{"formula": "PbTa4O11", "sg": "R32", "xc": "HSE", "calculated band gap [eV]": 4.55, "experiment": "PbTa4O11 (R3): band gap = 3.8 eV (powder)"}
{"formula": "tetragonal lanthanum rhodium palladium antimonide (LaRhPdSb2)", "sg": "P4/nmm, tetragonal", "xc": "HSE", "calculated band gap [eV]": 0.00}
{"formula": "Fr2TaSCl5", "sg": "I4mm", "xc": "r²SCAN+rVV10", "calculated band gap [eV]": 2.61}
{"formula": "orthorhombic Sc5VRu6 intermetallic", "sg": "Cmmm, orthorhombic", "xc": "r²SCAN", "calculated band gap [eV]": 0.00}
{"formula": "FeRu2Ir6", "sg": "C2/m", "xc": "HSE", "calculated band gap [eV]": 0.00}
{"formula": "beta-K2Te2", "xc": "HSE", "calculated band gap [eV]": 1.45}
{"formula": "Cs2NaLi3Sb2", "sg": "Pm", "xc": "r²SCAN+rVV10", "calculated band gap [eV]": 1.11}
{"formula": "monoclinic CsRb2AsF6", "sg": "P2_1/c, monoclinic", "xc": "HSE", "calculated band gap [eV]": 5.85}
{"formula": "rhombohedral lead thorium chloride (PbThCl6)", "sg": "R-3, rhombohedral", "xc": "HSE", "calculated band gap [eV]": 5.06}
{"formula": "tetragonal Y3Pd2 intermetallic", "sg": "P4/mbm, tetragonal", "xc": "r²SCAN", "calculated band gap [eV]": 0.00}
{"formula": "monoclinic CsGeClF2", "sg": "P2_1/m, monoclinic", "xc": "HSE", "calculated band gap [eV]": 4.48}
{"formula": "trigonal sodium thallium neptunium fluoride (NaTlNpF6)", "sg": "P-31c, trigonal", "xc": "HSE", "calculated band gap [eV]": 4.16}
{"formula": "Sn4As2P", "sg": "I-42m", "xc": "r²SCAN+rVV10", "calculated band gap [eV]": 0.00}
{"formula": "tetragonal Ni2RhGa intermetallic", "sg": "I-4m2, tetragonal", "xc": "r²SCAN", "calculated band gap [eV]": 0.00}
{"formula": "orthorhombic C2H5Cl3O", "sg": "Pca2_1, orthorhombic", "xc": "HSE", "calculated band gap [eV]": 6.22}
{"formula": "delafossite AgInO2", "xc": "GW (G0W0@r²SCAN)", "calculated band gap [eV]": 1.84, "experiment": "band gap = 2.0 eV"}
{"formula": "cubic sodium barium technetium hydride (NaBa2TcH6)", "sg": "Fm-3m, cubic", "xc": "r²SCAN", "calculated band gap [eV]": 1.27}
{"formula": "orthorhombic palladium vanadium sulfide (Pd3V2S8)", "sg": "Pbam, orthorhombic", "xc": "HSE", "calculated band gap [eV]": 1.04}
{"formula": "orthorhombic strontium manganese oxide (SrMn6O11)", "sg": "Cmc2_1, orthorhombic", "xc": "HSE", "calculated band gap [eV]": 1.62}
{"formula": "orthorhombic tin oxide (SnO)", "sg": "P2_12_12_1, orthorhombic", "xc": "HSE", "calculated band gap [eV]": 1.25, "experiment": "SnO (P4/nmm): band gap = 0.7 eV"}
{"formula": "Pd2Ag3", "sg": "P4/mmm", "xc": "r²SCAN", "calculated band gap [eV]": 0.00}
{"formula": "monoclinic cesium barium neptunium selenide (Cs2BaNpSe4)", "sg": "P2/m, monoclinic", "xc": "HSE", "calculated band gap [eV]": 1.75}
{"formula": "cubic VFeCoSn intermetallic", "sg": "F-43m, cubic", "xc": "HSE", "calculated band gap [eV]": 0.00}
{"formula": "trigonal sodium calcium thulium bromide (NaCaTmBr6)", "sg": "P-31c, trigonal", "xc": "HSE", "remark": "4f levels left out", "calculated band gap [eV]": 5.46}
{"formula": "C8H8Cu3Na2O16", "sg": "P-1", "xc": "HSE", "calculated band gap [eV]": 3.49}
{"formula": "monoclinic Cs2Fe(CO3)2", "sg": "C2/m, monoclinic", "xc": "r²SCAN+U", "calculated band gap [eV]": 3.23}
{"formula": "AgCoF4", "sg": "Cmmm", "xc": "HSE", "calculated band gap [eV]": 2.13}
{"formula": "Na5AgS3", "sg": "C2/c", "xc": "r²SCAN", "calculated band gap [eV]": 1.99}
{"formula": "tetragonal holmium silver sulfide (HoAgS2)", "sg": "P4_12_12, tetragonal", "xc": "HSE", "remark": "4f levels left out", "calculated band gap [eV]": 2.62}
{"formula": "monoclinic rubidium cadmium manganese bromide (RbCdMnBr5)", "sg": "C2/c, monoclinic", "xc": "HSE", "calculated band gap [eV]": 3.79}
{"formula": "triclinic YP5O14", "sg": "P1, triclinic", "xc": "HSE", "calculated band gap [eV]": 7.45}
{"formula": "orthorhombic sodium thallium niobium sulfide (Na2TlNbS4)", "sg": "Fmm2, orthorhombic", "xc": "HSE", "calculated band gap [eV]": 2.68}